Compound & Space group & Case & Theory & Calculated VBM–CBM gap [eV] & observed \\
\hline
orthorhombic ScTaO4 & Cmmm & biaxially strained by -2% in the (100) plane & r2SCAN meta-GGA & 2.70 & - \\
zircon-type BNbO4 & - & - & DFT (PBE) & 2.78 & - \\
monoclinic ordered ZrSe1.5Te0.5 & Cm & biaxially strained by -1% in the (100) plane & PBE+D3(BJ) & 0.00 & - \\
3R-WS2 & R3m & - & PBE+D3(BJ) & 0.92 & optical gap 2.07 eV (3R) \\
cubic perovskite CsCaF3 & Pm-3m & shear strain of +2.25% between the [110] and [001] directions & GW (G₀W₀@PBE) & 10.49 & - \\
orthorhombic RhCoAs & Pnma & uniaxial strain ∥ [010]: +3.6% & WC & 0.00 & - \\
trigonal WSSe & P-3m1 & - & HSE03 & 1.08 & WSSe (P3m1): optical gap 1.9 eV (film, 1 layer, 0 K, photoluminescence) \\
cubic perovskite KZnF3 & - & - & GW (G₀W₀@PBE) & 7.26 & - \\
monoclinic NaYC2O6 & C2 & - & DFT (PBE) & 4.66 & - \\
trigonal HfZr2S5Se & P3m1 & - & HSE06@PBE & 1.19 & - \\
orthorhombic FeCoPd2 & Pmmm & - & WC & 0.00 & - \\
Sn3GeSi2N8 & Pm & -0.8% biaxial strain in the (010) plane & PBE0@PBE & 3.23 & - \\
YAlO3 & R-3c & - & AM05 & 5.06 & - \\
SiO2 & P6222 & - & HSE06@PBE & 7.38 & SiO2 (phase not stated): band gap 9.0 eV (indirect) \\
tetragonal NbCrN2 & P4/mmm & uniaxial strain ∥ [100]: -1.5% & HSE06 hybrid DFT & 0.00 & - \\
Ba2TiZrO6 & P4/mmm & on the lattice of Ba2HfZrO6 & DFT (PBEsol) & 1.69 & unstrained Ba2TiZrO6 (alloy, Pm-3m): band gap 3.3 eV (diffuse reflectance) \\
tetragonal LaAlO3 & I4/mcm & uniaxial strain ∥ [001]: +3% & TPSS & 3.15 & unstrained LaAlO3 (perovskite): band gap 5.6 eV (d-state bandgap) \\
orthorhombic AgCuSn8 & C222 & - & AM05 & 0.00 & - \\
trigonal Ge2As2Te5 & P-3m1 & - & HSE06@PBE & 0.52 & - \\
tetragonal HfV2Nb2N5 & I4mm & - & DFT (PBEsol) & 0.00 & - \\
BiSbSeTe2 & - & sheet, +3% uniaxial strain along a shortest lattice vector & HSE06@PBE & 1.02 & - \\
tetragonal Mg6Zn2GaN & P4/mmm & - & PBE+D3 & 0.00 & - \\
monoclinic Sr4ScNbO8 & C2/m & uniaxial strain ∥ [010]: -0.5% & DFT-LDA & 2.26 & - \\
HfTiO4 & Pmmm & +2.25% shear strain between [001] and [100] & PBE0 & 4.08 & HfTiO4 (orthorhombic, Pbcn): optical gap 3.42 eV (film, annealed, indirect allowed transition, XPS Hf:Ti 0.38:0.62, optical absorption) \\